Calculated properties

thenardite-type cadmium orthosilicate was studied in PET-MAD, Reuss's bound at 300 K, on a structure that the potential relaxed and DFT didn't, where its bulk elastic modulus equals 116 GPa. In the lab, it shows a bulk modulus of 119.5 GPa (thenardite structure, high-pressure structure refinement).
Within AM05, K₂Mg(CO₃)₂ (potassium magnesium carbonate) in R3̄m is found to have a bulk elastic modulus of 49 GPa. Measurements on K2Mg(CO3)2 (R-3m) find a bulk modulus of 57 GPa (single crystal, synchrotron single-crystal XRD in a diamond-anvil cell).
spinel iron chromite was studied in PBEsol, Reuss's bound at 300 K, on the crystal relaxed again in that, where its bulk elastic modulus equals 188 GPa. In the lab, FeCr2O4 (Fd-3m) shows a bulk modulus of 203.3 GPa (chromite, spinel, single crystal, 298 K, adiabatic).
Within optB88-vdW, LaNiO₂ (lanthanum nickel oxide) in P4/mmm is found to have a bulk elastic modulus of 152 GPa.
rock salt niobium nitride was studied in optB88-vdW, where its bulk elastic modulus equals 311 GPa. Experiment gives it a bulk modulus of 348 GPa.
Within revPBE+D3, LiF in Fm-3m is found to have a bulk elastic modulus of 72 GPa. Experimentally, LiF (Fm-3m) has a bulk modulus of 64.3 GPa (B1 (rock salt), ultrasonic measurement).
Within HSEsol, PbFeO(BO3) in Pnma is found to have a bulk elastic modulus of 73 GPa.
Within HSE06+D3, fayalite (iron orthosilicate) (remark: D3 may have made this false) is found to have a bulk elastic modulus of 146 GPa. When it is measured, the bulk modulus is 137.6 GPa (fayalite (olivine), adiabatic, from single-crystal data, Brillouin spectroscopy).
Within optB86b-vdW, CsSCN (cesium thiocyanate) in Pnma is found to have a bulk elastic modulus of 15 GPa. Experiment gives CsSCN (Pnma) a bulk modulus of 13.2 GPa (adiabatic).
chalcopyrite copper indium diselenide in I4̄2d was studied in HSEsol, where its bulk elastic modulus equals 65 GPa. Experiment gives it a bulk modulus of 75 GPa.
Within HSE06+D3, AlTi₄N₃ MAX phase is found to have a bulk elastic modulus of 243 GPa. When AlTi4N3 (P63/mmc) is measured, the bulk modulus is 185 GPa (sound velocities).
Within DFT (PBE), huntite-type gadolinium iron borate is found to have a bulk elastic modulus of 156 GPa.
Within LAK, sillenite-type bismuth silicon oxide is found to have a bulk elastic modulus of 60 GPa. In the lab, it shows a bulk modulus of 63 GPa (powder, synchrotron X-ray diffraction under pressure).
tetragonal barium tungstate was studied in RPBE, under hydrostatic pressure, where its bulk elastic modulus equals 46 GPa. Measurements on BaWO4 (I41/a) find a bulk modulus of 57 GPa (scheelite, powder x-ray diffraction under pressure).
brucite Mg(OH)2 in P-3m1 was studied in PBE0, where its bulk elastic modulus equals 45 GPa. In the lab, it shows a bulk modulus of 40 GPa (brucite, 298 K).
alpha-cesium chloride was studied in r2SCAN meta-GGA, where its bulk elastic modulus equals 18 GPa. Experiment gives it a bulk modulus of 18.2 GPa (isothermal, zero pressure).
Ti₂GaN MAX phase was studied in r²SCAN+D3, where its bulk elastic modulus equals 179 GPa. Experiment gives it a bulk modulus of 189 GPa (hexagonal, fit to compression data up to about 50 GPa).
Bi4Si3O12 in I-43d was studied in r²SCAN0, where its bulk elastic modulus equals 65 GPa.
O3-lithium cobalt oxide was studied in DFT-LDA, where its bulk elastic modulus equals 173 GPa. Experimentally, it has a bulk modulus of 149 GPa.
Within PBEsol, Reuss's bound at 300 K, on the crystal relaxed again in that, rock salt yttrium antimonide in Fm3̄m is found to have a bulk elastic modulus of 63 GPa. Measurements on YSb (Fm-3m) find a bulk modulus of 66 GPa (NaCl type).
Within RPBE, Reuss's bound, as under hydrostatic pressure, xenotime thulium phosphate is found to have a bulk elastic modulus of 117 GPa. In the lab, it shows a bulk modulus of 135 GPa (zircon, high-pressure powder XRD).
Within r²SCAN0, wurtzite zinc oxide is found to have a bulk elastic modulus of 159 GPa. In experiments on it, the bulk modulus is 136 GPa (wurtzite (B4), powder, 300 K, high-pressure XRD).
zinc-blende AlP in F-43m was studied in rev-vdW-DF2, where its bulk elastic modulus equals 84 GPa. Experimentally, it has a bulk modulus of 95 GPa.
half-Heusler ZrCoSb was studied in OFR2, where its bulk elastic modulus equals 147 GPa. Experiment gives ZrCoSb (F-43m) a bulk modulus of 135 GPa.